Simulation summary

crystal & space group & system & theory & remark & cell volume per atom [Å^3/atom] & expt. \\
\hline
Pb7S3Se3Te & #160 & biaxial ε∥ = -2%, (0001) plane & SevenNet-0 (machine-learned potential) & - & 29.0 & - \\
TeTi & #187 & - & r²SCAN & - & 21.2 & TeTi (P63/mmc): volume 20.34 Å³/atom (diffraction) \\
CrGeV6 & #200 & at 3 GPa & GGA-PBEsol & - & 12.6 & - \\
HgPb3S4 & #123 & - & r²SCAN & - & 25.4 & - \\
BiNd2O2 & #139 & - & GGA-PBEsol & - & 21.0 & - \\
GeLi8 & #139 & - & OFR2 & - & 17.3 & - \\
AlAs2Cu2Hf2Si & #115 & - & GGA-PBEsol & - & 15.7 & - \\
BrCuH3N & #4 & - & GGA-PBEsol & - & 12.4 & - \\
Cu3Au-type Pd3Pu & - & - & r²SCAN & not the ground state & 17.6 & volume 17.17 Å³/atom (diffraction) \\
Bi2O6S & #64 & - & TPSS & - & 11.9 & - \\
NpP & Fm-3m & - & GGA-PBEsol & - & 20.8 & - \\
C12H16CdN2O8 & #12 & - & rVV10 & - & 9.6 & volume 9.86 Å³/atom (293 K, diffraction) \\
O8Ti3V & #6 & - & PET-OMat-S (machine-learned potential) & - & 16.9 & - \\
Li4HF3 & Pm-3m & - & HSE & - & 8.1 & - \\
K3VTe4 & I-43m & - & r²SCAN & - & 38.1 & - \\
AgCo2In4Ti4 & #10 & biaxial ε∥ = +1.2%, (001) plane & SevenNet-l3i5 (machine-learned potential) & - & 18.2 & - \\